[rVV10] MoMgSe4 (C2/c), -1.5% (010) biaxial strain (remark: without LO-TO splitting): highest optical phonon frequency at Γ = 307 cm-1
[GGA-PBEsol] Al2SiTe (I-42d): direction-averaged hole mass mh (harmonic mean) = 0.244 m_0, polycrystalline shear modulus in the Voigt-Reuss-Hill approximation = 29.11 GPa, modulus of elasticity (Hill average) = 74.56 GPa, elastic stiffness constant C11 = 82.57 GPa, elastic stiffness constant C12 = 43.62 GPa
[r²SCAN+D3(BJ)] CF5NS2 (P-1), at a pressure of 4 GPa: volume = 12 Å³/atom; vs lab value: CF5NS2 (P-1) at ambient pressure: volume = 15.72 Å³/atom (diffraction)
[r²SCAN+D3(BJ)-ATM] silver indium sulfide (AgInS2) (Pmn2_1): volume = 25 Å³/atom; vs lab value: AgInS2 (R-3m): volume = 19.76 Å³/atom (diffraction)
[PET-MAD-S 1.6 (machine-learned potential)] GaTi2P (R-3m): ΔEf = -0.8 eV/atom
[GAM] LaIrPt (P-6m2) (remark: without LO-TO splitting): highest optical phonon frequency at Γ = 180 cm-1
[r²SCAN+rVV10] Hf6Te3Se (Amm2) (remark: doubtful: it includes the strain energy of another functional's geometry): ΔE_mix vs. I4/mmm Hf3Te2 and I4/mmm Hf3Se2 = 8.972 meV per atom
[HSE06+BSE] Hf2KN3 (P-3m1): index of refraction n at a wavelength of 589 nm accounting for electron-hole attraction = 2.810
[BLYP+D3(BJ)] Ca2Sr2SiGeO8 (C2): volume = 15 Å³/atom
[HSE12s] niobium monoxide (NbO) (Pm-3m), uniaxial strain ε = +0.5% along [111]: theoretical electronic band gap = 0.0 eV; vs lab value: unstrained NbO (NaCl type, Pm-3m): band gap = 0 eV (a metal, no gap)
[MACE-MPA-0 (machine-learned potential)] Nb2Cu4TlKS8 (Pm), ε_biax = +2% in the (100) plane, all other strains zero: energy relative to the unstrained structure = 2.663 meV per atom, ⟨σ∥⟩ (tension positive) = 0.788 GPa
[HSE] ScYOSe2 (P4/nmm): D_calc = 4.961 g/cm3, ⟨dNN⟩ = 2.426 Å, a-axis length = 3.862 Å, lattice parameter c = 13.81 Å, average distance from the Sc site to its 6 nearest neighbors = 2.734 Å
[GW (G₀W₀@r²SCAN)] Cd2MgSeTe2 (Cm): theoretical direct gap Eg,dir = 2.202 eV
[PBEsol+DMFT] titanium orthosilicate (TiSiO4) (I-4), +1.5% (001) biaxial strain: largest long-lived d-shell local moment in the paramagnetic state = 0.046 μ_B, maximum equal-time d-shell moment = 1.200 μ_B
[HSE] RbCsH2S2 (Pm), -0.75% (100) biaxial strain: lowest optical phonon frequency at Γ (imaginary shown as negative) = 29.57 cm-1
[GW (G₀W₀@HSE06)] SrSeO4 (I41/amd): theoretical electronic band gap = 7.6 eV